GGA-PBE gives Co2Si (space group Pnma) (spins ferromagnetic) a lattice constant a of 4.879 Å, a lattice constant b of 3.712 Å, a lattice constant c of 7.035 Å, a density of 7.609 g/cm³ and a mean distance to the nearest neighbour of 2.304 Å. Experiment gives Co2Si (C37, Pnma) a density of 7.28 g/cm³. Experiment gives Co2Si (Pnma) a = 4.906, b = 3.729, c = 7.09 Å (powder, Guinier X-ray diffraction, on the paper's own axes).